GGA-PBE predicts that RhCo (Fd-3m) has a density ρ of 10.49 g/cm^3, an average nearest-neighbor distance ⟨dNN⟩ of 2.626 angstrom and a lattice parameter along the a axis of 7.427 angstrom.

PET-MAD-S 1.6 (machine-learned potential) predicts that gray antimony (Sb) (+0.5% uniaxial strain along [11-20]) (remark: without LO-TO splitting) has a highest Γ-point phonon frequency of 160 cm^-1. As measured, unstrained Sb (R-3m) has a highest zone-centre phonon of 150.8 cm⁻¹ (single crystal, 290 K, femtosecond pump-probe reflectivity).

DFT-LDA gives SnPbSTe (R3m) (remark: doubtful: the gap is so narrow that the bands may be inverted) an electron effective mass of 0.35 m₀.

r²SCAN predicts that HgZn3Te4 (P3m1) (+1.5% biaxial strain in the (11-20) plane) has an E_strained − E_unstrained of 3.506 meV per atom and a mean in-plane stress σ∥ (positive = tensile) of 1.274 GPa.

GGA-PBEsol predicts that Au3Bi (Fm-3m) has a V/N of 19.9 A^3/atom.

DFT-LDA predicts that SnSiGe2 (P3m1) (-2% biaxial strain in the (0001) plane) has a D(E) averaged from about 0.2 eV below to about 0.2 eV above EF of 0.088 states/eV per atom, an E_strained − E_unstrained of 9.756 meV per atom and a mean in-plane stress σ∥ (positive = tensile) of -3.380 GPa.

DFT-LDA gives WMoS2Se2 (Pm) an average ε∞ of 13.44 and a direction-averaged n(0) of 3.666.

MACE-MPA-0 (machine-learned potential) predicts that PdRuCo8 (P2/m) (-2% biaxial strain in the (010) plane) has an E_strained − E_unstrained of 11.58 meV per atom and a mean in-plane stress σ∥ (positive = tensile) of -8.076 GPa.